Calculated properties

With SevenNet-l3i5+D3(BJ) (machine-learned potential), we obtain for FeSi-type cobalt monosilicide a heat of formation of -0.76 eV per atom. Measurements on CoSi (P213) find a formation enthalpy of -100.4 kJ/mol (298 K).

With DFT (PBE), we obtain for the (11-20) surface of KCaCO3F (P-6m2) (7.7 Å film) an ionisation energy of 5.67 eV.

Calculations on TaNb2W4Al (P4/mmm) with DFT (r2SCAN) yield a density of states within about 0.4 eV of the Fermi energy of 0.792 states/eV per atom.

Calculations on the (001) surface of rock-salt magnesium sulphide (10.4 Å film) with DFT (PBE) yield a computed min. direct gap of 3.226 eV.

With DFT (PBE), we obtain for Cu2AlInW4O16 (C2) a mh* (harmonic average over directions) of 2.943 mₑ and an energy of mixing ΔE_mix (reference states: CuInW2O8 and CuAlW2O8, both in space group C2/c) of 14.30 meV per atom.

Calculations on manganese(II) sulfide (Fm-3m) with DFT (LDA) yield an atomic volume of 13.8 Å³ per atom. In the lab, MnS (F-43m) shows a volume of 21.95 Å³/atom (diffraction).

With optB88-vdW, we obtain for neutral V_C in Ti4CN3 (R-3m) (32-atom cell, from the pure elements) (remark: doubtful: it includes the strain energy of another functional's geometry) an energy of formation of 1.48 eV.

With DFT (LDA), we obtain for an ultrathin sheet of CdSnS3 (R3m) (1 layer) (remark: doubtful) a workfunction of 6.75 eV.

With WC, we obtain for Cd_Al (next to 6 Al, 2 Ir and 6 Pt) in IrPt2NiAl4 (Pmm2) (25% Cd) a density of states within about 0.4 eV of the Fermi energy of 0.349 states/eV per atom.

With DFT (r2SCAN), we obtain for ordered InAs0.25Sb0.75 (P-43m) (remark: doubtful: it includes the strain energy of another functional's geometry) a heat of formation of -0.27 eV per atom.

Calculations on the (010) surface of ordered NiGe0.5Si0.5 (Pmn21) (5.3 Å film) with DFT (PBEsol) yield a mean nearest-neighbor separation of 2.321 Å, a separation of the film's two opposite outermost atomic planes of 4.475 Å and a minimum nearest-neighbour distance of 2.267 Å.

With SCAN, we obtain for Re3MoSb2S4 (Pm) (remark: doubtful: it includes the strain energy of another functional's geometry) an energy of mixing ΔE_mix (reference states: Mo2SbS2 and Re2SbS2, both in space group P21/m) of -26.34 meV per atom.